Zn4GaAl5S12 [P1] by HSE06 => calculated minimum direct band gap 3.93 eV, calculated band-gap energy (incl. SOC) 3.87 eV, ρ 2.93 g/cm^3, energy above the convex hull of competing phases 46 meV atom⁻¹
CaMgSe2 [R-3m] by HSE06 => calculated minimum direct band gap 3.63 eV, calculated band-gap energy (incl. SOC) 3.24 eV
ErSiBO5 [P2_1/c] by HSE06 (remark: 4f levels left out) => calculated minimum direct band gap 7.47 eV
NaDyCu6O8 [Pm-3] by r2SCANh (remark: 4f levels left out) => calculated minimum direct band gap 1.97 eV
CdMnTe2 [P-4m2] by HSE06 => calculated minimum direct band gap 2.47 eV, calculated band-gap energy (incl. SOC) 2.28 eV; vs experimental value: CdMnTe2 (alloy, F-43m): band gap 2.1 eV (293 K, optical absorption edge)
PdPt3Sn4S4 [Pca2_1] by HSE06 => calculated minimum direct band gap 0.93 eV, calculated band-gap energy (incl. SOC) 0.84 eV
KMg4SbTe3 [P-3m1] by HSE06 => calculated minimum direct band gap 1.76 eV, calculated band-gap energy (incl. SOC) 1.55 eV
La3O3(O2)2 [P2_1/m] by HSE06 => calculated minimum direct band gap 0.56 eV
In4S3 [Pnnm] by HSE06 => calculated minimum direct band gap 1.13 eV, calculated band-gap energy (incl. SOC) 1.13 eV
Zn3MoN4 [Pmn21] by HSE06 => calculated minimum direct band gap 3.55 eV, calculated band-gap energy (incl. SOC) 3.28 eV
Re6GaAs13 [R3m] by HSE06 => calculated minimum direct band gap 1.32 eV, calculated band-gap energy (incl. SOC) 1.29 eV
TiB3O6 [P6_3/m] by HSE06 => calculated minimum direct band gap 2.98 eV
Zn4PS2Br [I-4] by HSE06 => calculated minimum direct band gap 2.91 eV, ρ 4.17 g/cm^3
spinel zinc aluminum sulfide by HSE06 => calculated minimum direct band gap 3.46 eV
Ca3VO4 [Cmmm] by r2SCAN+U => calculated minimum direct band gap 2.62 eV
ScAl2AsTe3 [P3m1] by HSE06 => calculated minimum direct band gap 1.00 eV, calculated band-gap energy (incl. SOC) 0.56 eV
aluminum orthotantalate [C2/m] by HSE06 => calculated minimum direct band gap 6.12 eV
Zn4PtO6 [Immm] by HSE06 => calculated minimum direct band gap 2.77 eV, calculated band-gap energy (incl. SOC) 2.69 eV, ρ 7.71 g/cm^3, energy above the convex hull of competing phases 100 meV atom⁻¹
CsMgBi [Pnma] by HSE06 => calculated minimum direct band gap 0.62 eV
Zn5Al4S11 [P1] by HSE06 => calculated minimum direct band gap 3.85 eV
Ag2BeGa2O5 [R3m] by HSE06 => calculated minimum direct band gap 3.76 eV, calculated band-gap energy (incl. SOC) 2.37 eV
LiMgSbO4 [I-42d] by HSE06 => calculated minimum direct band gap 4.52 eV
Al6CON4 [P2_1] by HSE06 => calculated minimum direct band gap 4.91 eV
CaSb2Br2 [R-3m] by HSE06 => calculated minimum direct band gap 2.08 eV, calculated band-gap energy (incl. SOC) 1.72 eV
GeS2 [Fd-3m] by HSE06 => calculated minimum direct band gap 1.36 eV
Gd6CmO12 [R-3] by HSE06 => calculated minimum direct band gap 1.64 eV
Ba4Ce3O9(O2) [P-1] by HSE06 => calculated minimum direct band gap 3.71 eV, calculated band-gap energy (incl. SOC) 3.58 eV
CuMgO2 [Cmme] by HSE06 => calculated minimum direct band gap 3.10 eV, ρ 5.25 g/cm^3, energy above the convex hull of competing phases 37 meV atom⁻¹
La3AsTe3 [Pnma] by HSE06 => calculated minimum direct band gap 0.58 eV
Na2Hf8(CN2)5N8 [R-3m] by HSE06 => calculated minimum direct band gap 3.76 eV, calculated band-gap energy (incl. SOC) 3.56 eV
α-oxovanadium(IV) sulfate by HSE06 => calculated minimum direct band gap 3.85 eV
Li2CdZnGeO5 [P2_1] by SCAN => calculated minimum direct band gap 1.64 eV